DFT results

## Zr2TiAl4Si3 (Cmmm, no. 65)
GGA-PBE results
net magnetic moment: 0.00 μB per atom

## Sc2Ni2CuSi5 (Ibam, no. 72)
r²SCAN results
net magnetic moment: 0.00 μB per atom

## CsCo2F7 (P2/c, no. 13)
r²SCAN+U results
net magnetic moment: 0.00 μB per atom

## AgNbCl6 (R3, no. 146)
vdW-DF-cx results
net magnetic moment: 0.00 μB per atom

## Mn2Ir2Al (P4/mmm)
r²SCAN results
remark: the magnetic order is undecided
net magnetic moment: 0.05 μB per atom

## Ga3MoO6 (R-3)
r²SCAN+U results
net magnetic moment: 0.00 μB per atom

## LiAuSe (Cmme, no. 67)
r²SCAN+rVV10 results
net magnetic moment: 0.00 μB per atom

## K2CuMnBr6 (P4/mbm, no. 127)
r²SCAN+U+rVV10 results
net magnetic moment: 0.43 μB per atom

## RuSi4P4 (P1)
r²SCAN+rVV10 results
net magnetic moment: 0.00 μB per atom

## Yb5Pt2 (C2/c, no. 15)
r²SCAN results
net magnetic moment: 0.00 μB per atom

## TlSr2VO6 (P21/c, no. 14)
r²SCAN results
net magnetic moment: 0.00 μB per atom

## Ti3Cr3BP2 (P-62m, no. 189)
r²SCAN results
net magnetic moment: 0.35 μB per atom

## TlTaO4 (I41md, no. 109)
r²SCAN+rVV10 results
net magnetic moment: 0.00 μB per atom

## NaFe2O3 (P21)
r²SCAN+U results
remark: the magnetic order is undecided
net magnetic moment: 0.17 μB per atom

## β-LiFePO4
PBE+U results
net magnetic moment: 0.00 μB per atom
lab value: LiFePO4 (orthorhombic olivine, Pnma): saturation moment per atom = 0.6286 μB (single crystal, in a saturating field, 5 K, pulsed-field magnetization)

## Zr2SeS3 (P-3m1, no. 164)
r²SCAN+rVV10 results
net magnetic moment: 0.00 μB per atom

## PdCuSn (I4/mmm, no. 139)
GGA-PBEsol results
net magnetic moment: 0.00 μB per atom

## CoIn2CrO6 (P21/c)
r²SCAN+U results
net magnetic moment: 0.30 μB per atom

## BiCu2O4 (I41/a, no. 88)
GGA-PBE results
net magnetic moment: 0.07 μB per atom

## BaLuInBr6 (P-31c, no. 163)
GGA-PBE results
net magnetic moment: 0.00 μB per atom

## CaNi3B2 (P6/mmm, no. 191)
r²SCAN results
net magnetic moment: 0.00 μB per atom

## RuBr3 (Pmmn)
r²SCAN+rVV10 results
net magnetic moment: 0.00 μB per atom

## BaNiAs (P-6m2, no. 187)
r²SCAN+rVV10 results
net magnetic moment: 0.00 μB per atom

## Ba2RhTaSe6 (P-3m1)
r²SCAN results
net magnetic moment: 0.00 μB per atom

## Bi2O2Se (P-3)
r²SCAN+D4 results
net magnetic moment: 0.00 μB per atom

## LiFeO2 (C2/c)
r²SCAN results
net magnetic moment: 0.00 μB per atom

## Na2NpF6 (Immm, no. 71)
r²SCAN results
remark: the magnetic order is undecided
net magnetic moment: 0.33 μB per atom

## Cs3MnCl5 (I4/mcm, no. 140)
r²SCAN+U+rVV10 results
remark: the magnetic order is undecided
net magnetic moment: 0.00 μB per atom

## Cs2NaLaF6 (Fm-3m, no. 225)
GGA-PBE results
net magnetic moment: 0.00 μB per atom

## NdAlSi (I41md, no. 109)
GGA-PBE results
remark: 4f moments left out
net magnetic moment: 0.00 μB per atom
lab value: saturation moment per atom = 0.9667 μB (noncentrosymmetric tetragonal I4_1md, single crystal, in a saturating field, 2 K, magnetometry)

## Eu2ScP2Cl (P-3m1)
r²SCAN results
net magnetic moment: 2.33 μB per atom

## Cs5AuSe3 (Cccm, no. 66)
r²SCAN+rVV10 results
net magnetic moment: 0.00 μB per atom